Simulation summary

1. TiHf2TaSi4 in Pmmm: PET-OMat-S (machine-learned potential) bulk modulus 135 GPa
2. In5N4As in Imm2: PBE bulk modulus 98 GPa
3. SiGe in Imm2: SevenNet-l3i5 (machine-learned potential) bulk modulus 78 GPa
4. body-centered cubic columbium: PBE bulk modulus 171 GPa; vs experiment: bulk modulus = 170.7 GPa (298 K, ultrasonic pulse superposition)
5. rock-salt HfC in Fm-3m: LDA bulk modulus 269 GPa; vs experiment: bulk modulus = 243 GPa (rock salt, single crystal, from measured single-crystal elastic constants)
6. Na2MgF4 in I4/mmm: PBEsol bulk modulus 59 GPa
7. Hg3S2Te in C2, P1 order with 13% unlike pairs: MACE-MPA-0+D3(BJ) (machine-learned potential) bulk modulus 24 GPa
8. Y2AlGaO6 in R3: MACE-MPA-0 (machine-learned potential) bulk modulus 164 GPa
9. Li3Ag in Fm-3m: MACE-MPA-0 (machine-learned potential) bulk modulus 21 GPa
10. tausonite (strontium titanium trioxide): rigid-ion Morse (force field) bulk modulus 169 GPa; vs experiment: bulk modulus = 178.7 GPa (perovskite, isothermal)
11. KSbS2 in R-3m: LDA bulk modulus 51 GPa
12. HgCd2S2Se in P3m1: Stillinger-Weber (force field) bulk modulus 61 GPa
13. Cd5HgTe6 in P3m1: Stillinger-Weber (force field) bulk modulus 43 GPa
14. MgCd2Te3 in P3m1: PET-OMat-S (machine-learned potential) bulk modulus 35 GPa
15. Zr2CSn MAX phase: PBEsol bulk modulus 140 GPa
16. TaSi in Cmmm: PBE bulk modulus 182 GPa
17. lithium niobate-type magnesium titanium trioxide: SevenNet-0 (machine-learned potential) bulk modulus 151 GPa; vs experiment: MgTiO3 (R-3): bulk modulus = 161 GPa (single crystal, high-pressure single-crystal X-ray diffraction)
18. GeScInTe4 in Cmme: PET-MAD-S 1.6 (machine-learned potential) bulk modulus 41 GPa
19. CoCuAl2 in P4/mmm: PBEsol bulk modulus 159 GPa
20. ThPt2 in Fd-3m, on the lattice of ThIr2: MACE-MPA-0 (machine-learned potential) bulk modulus 220 GPa
21. PbLi6Sc in R-3m: PET-OMat-S (machine-learned potential) bulk modulus 23 GPa
22. wurtzite GaN in P63mc: LDA bulk modulus 199 GPa; vs experiment: bulk modulus = 188 GPa (hexagonal)
23. SiC (carborundum) in C2/m: GFN1-xTB (tight binding) bulk modulus 196 GPa; vs experiment: SiC (β (3C), F-43m): bulk modulus = 225 GPa (298 K, from elastic constants)
24. TiCrCo2Sb2 in R3m: SevenNet-0 (machine-learned potential) bulk modulus 110 GPa
25. NbWSi4 in C2/m: PET-OMat-S (machine-learned potential) bulk modulus 190 GPa
26. NiSi2 (nickel disilicide) in Fm-3m: optB86b-vdW bulk modulus 146 GPa
27. Na2BaNCl in P4/mmm: PBEsol bulk modulus 31 GPa
28. D022 TiAl3 in I4/mmm: EAM (force field) (remark: doubtful: it relaxed to a cell whose proportions differ from the given one's by over 8%) bulk modulus 114 GPa; vs experiment: bulk modulus = 105.6 GPa (tI8, polycrystal, average of single-crystal constants)
29. InGa2Sb3 in P3m1: LDA bulk modulus 52 GPa
30. BaTiO3 in Pm-3m, on the lattice of SrTiO3: r2SCAN bulk modulus 245 GPa; vs experiment: unstrained BaTiO3 (cubic perovskite, Pm-3m): bulk modulus = 200 GPa
31. Ti3TaSi4 in Pmmm: MACE-MPA-0 (machine-learned potential) bulk modulus 148 GPa
32. Mn6IrNi in P-6m2: MACE-MPA-0 (machine-learned potential) bulk modulus 152 GPa